First-principles data

Al2BN3 (P63mc) / PET-MAD-S 1.6 (machine-learned potential) / mean atomic volume: 9 Å³ per atom
GaAlSbBi (P3m1), +0.75% biaxial strain in the (0001) plane / DFT-PBE / unit-cell parameter a: 4.494 Å / c lattice constant: 7.334 Å / mass density: 5.534 g/cm3 / mean nearest-neighbor separation: 2.734 Å / smallest first-neighbour distance of bismuth: 2.765 Å / longest Bi bond length in the first coordination shell: 2.790 Å
Ba2ScTaO6 (Fm-3m, cubic), same cell size and shape as Ba2YTaO6 / DFT-PBEsol / calculated band gap E_g: 2.9 eV [experiment: unstrained Ba2ScTaO6 (Fm-3m): band gap 4.66 eV (powder, diffuse reflectance)]
high quartz (SiO2), +0.5% isotropic strain within the (0001) plane / Tersoff (force field) / lowest optical-branch frequency at the BZ center (negative for an imaginary mode): -114.4 cm⁻¹
SrMgCl4 (R-3m, rhombohedral) / DFT-PBE (remark: doubtful) / harmonic mean of the directional hole effective masses: 1.587 m0
Ba2NbTiO6 (P4/mmm) / DFT (r2SCAN) / density of electronic states g(E) within roughly 0.2 eV on either side of the Fermi level: 0.203 states/eV per atom
PbHgSeTe (R3m, rhombohedral) / PET-MAD-S 1.6 (machine-learned potential) / lowest optical-branch frequency at the BZ center (negative for an imaginary mode): 42.52 cm⁻¹
InGaSe2, sheet, +1.6% uniaxial strain in its plane, at right angles to a shortest lattice vector / PET-OMat-S (machine-learned potential) / strain energy E_s: 1.341 meV atom⁻¹ / uniaxial stress (tension positive): 0.790 N/m
InBSb2 (P3m1, trigonal), -0.8% isotropic strain within the (11-20) plane / DFT-PBEsol / mean atomic volume: 25 Å³ per atom
TiSiO4 (Cmmm, orthorhombic) / rigid-ion Morse (force field) / lowest optical-branch frequency at the BZ center (negative for an imaginary mode): 39.08 cm⁻¹
SbBiSeTe2, nanosheet / DFT-PBEsol (remark: doubtful) / IP: 5.1 eV
La3Ti3Al2C2 (P4mm, tetragonal) / DFT-PBE / formation energy: -0.2 eV atom⁻¹
Ti2WMoAl12 (I4/mmm, tetragonal), P = 3 GPa / DFT-PBE / calculated band gap E_g: 0.0 eV
Pt2Pd2GeSi3 (Pm), -1.5% biaxial strain in the (001) plane / PET-OMAD-S (machine-learned potential) / mean atomic volume: 15 Å³ per atom
Sn2Si3C2Ge3 (R3m, rhombohedral), -1.2% isotropic strain within the (0001) plane / DFT-PBEsol / density of electronic states g(E) within roughly 0.2 eV on either side of the Fermi level: 0.218 states/eV per atom / strain energy E_s: 2.938 meV atom⁻¹ / ⟨σ_∥⟩ (tension positive): -1.787 GPa
Be3CdS3Se (R3m) / PBE+D3 / formation energy: -0.8 eV atom⁻¹
CdHgZn2S4 (P3m1, trigonal), +1% isotropic strain within the (0001) plane / PBEsol+D3(BJ) / harmonic mean of the directional hole effective masses: 0.451 m0 / strain energy E_s: 1.453 meV atom⁻¹ / ⟨σ_∥⟩ (tension positive): 1.052 GPa
InAl3P2As2 (Pmm2, orthorhombic), uniaxially strained by -0.8% along [100] / GFN1-xTB (tight binding) / mean atomic volume: 23 Å³ per atom
NbW2Mo (P4mm) / DFT (r2SCAN) / density of electronic states g(E) within roughly 0.2 eV on either side of the Fermi level: 0.412 states/eV per atom / Fermi velocity averaged over the Fermi surface: 7.844 10⁵ m/s
ordered W0.5Mo0.5O3 (Pm, monoclinic) / optB88-vdW / calculated E_g (direct): 2.354 eV
CoPd2Fe (Cm, monoclinic) / revPBE / density of electronic states g(E) within roughly 0.2 eV on either side of the Fermi level: 0.795 states/eV per atom / Fermi velocity averaged over the Fermi surface: 3.179 10⁵ m/s / spin polarisation near the Fermi level: -67.09 % / highest spin magnetic moment among all atomic sites: 3.099 μ_B
Ga3As2Sb (I-4m2, tetragonal) / DFT (r2SCAN) / calculated E_g (direct): 0.441 eV
β′-NbRu, P = 6 GPa / DFT-PBEsol (remark: without LO-TO splitting) / highest-frequency Γ mode without LO–TO splitting: 168 cm⁻¹
B2 FeCo / PET-OMat-S (machine-learned potential) / bulk modulus B: 179 GPa [experiment: bulk modulus 188 GPa (300 K)]
SnSi4C2Ge3 (Cm), -1% uniaxial strain along [001] / PET-OMat-S (machine-learned potential) / strain energy E_s: 1.050 meV atom⁻¹ / uniaxial stress (tension positive): -1.936 GPa
Hf2TiCN2 (P-3m1, trigonal) / SevenNet-0 (machine-learned potential) / formation energy: -1.5 eV atom⁻¹
TaSbO5 (Cmcm, orthorhombic) / hybrid DFT (HSE06) / calculated band gap E_g: 2.9 eV
InGaPSb (P3m1, trigonal), P = 3 GPa / DFT-PBEsol / lowest optical-branch frequency at the BZ center (negative for an imaginary mode): 34.25 cm⁻¹
ordered Sb2S1.5Te1.5 (C2/m, monoclinic) / optB88-vdW / mean atomic volume: 31 Å³ per atom
ordered Mg0.5Zn0.5O (Cm, monoclinic) / AM05 / formation energy: -2.0 eV atom⁻¹
YSc2In2N5 (Immm, orthorhombic), under biaxial strain of +1.6% in the (001) plane, other dimensions fixed / DFT-PBE (remark: without LO-TO splitting) / highest-frequency Γ mode without LO–TO splitting: 553 cm⁻¹
Ag2InAlO4 (P-1, triclinic), P-1 ordering / DFT-PBE / mass density: 6.604 g/cm3 / mean nearest-neighbor separation: 2.025 Å / unit-cell parameter a: 6.308 Å / b-axis lattice constant: 6.508 Å / c lattice constant: 8.198 Å